AgHg2GaS4 (I-42m) by r²SCAN => compression modulus 63 GPa
Sc4ZrAg (P4/mmm), +2.4% biaxial strain in the (001) plane by mBEEF => DOS within ~0.2 eV of EF 1.355 states/eV per atom
Pd2CuAl (Fm-3m) by BEEF-vdW => DOS within ~0.2 eV of EF 0.423 states/eV per atom, mean magnitude of the group velocity on the Fermi surface 7.420 10⁵ m/s
AlB2-type niobium diboride (P6/mmm), +3.6% (10-10) biaxial strain, out-of-plane dimension fixed by HSE => calculated E_gap 0.00 eV; vs experimental value: unstrained NbB2 (P6/mmm): band gap = 0 eV (a metal, no gap)
MgCdGe (F-43m), +1.5% uniaxial strain along [111] by MS0 => V/N 22.1 Å³ per atom
Cd2Sn2SiO8 (C2/m) by BEEF-vdW => calculated direct gap Eg,dir 1.163 eV
ZnAu2Ga (P63/mmc), at 2.5 GPa by GGA-PBEsol => V/N 16.9 Å³ per atom
Ge3Si3N8 (R3), biaxial ε∥ = +0.75%, (0001) plane by evGW0@r²SCAN => calculated E_gap 4.93 eV
Ge2Si3C7 (Amm2), pressurized to 2 GPa by HSE => calculated E_gap 0.00 eV
In3GaP3Sb (Amm2) by GGA-PBEsol => lowest optical-branch frequency at the BZ center (negative for an imaginary mode) 46.96 1/cm
CuPt-ordered Ga2PAs, pressurized to 1 GPa by DFT-LDA => lowest optical-branch frequency at the BZ center (negative for an imaginary mode) 68.19 1/cm
TiRuPtAl (I-4m2) by SevenNet-0 (machine-learned potential) (remark: doubtful: it relaxed to a cell whose proportions differ from the given one's by over 8%; without LO-TO splitting) => highest phonon wavenumber at q = 0 (without LO–TO splitting) 252 1/cm
Ti2Ir2Co2ZnGa (P-4m2) by GGA-PBEsol => net magnetization 0.13 μB per atom
HfCd (P4/nmm), on the lattice of HfAg by HSEsol => DOS within ~0.2 eV of EF 0.412 states/eV per atom, mean magnitude of the group velocity on the Fermi surface 5.949 10⁵ m/s
Hf4ZrS8Te2 (C2/m), at 2 GPa by rev-vdW-DF2 => calculated E_gap 0.00 eV
PrAgAl3 (I4mm), +1.5% biaxial strain in the (100) plane by HSE => calculated E_gap 0.00 eV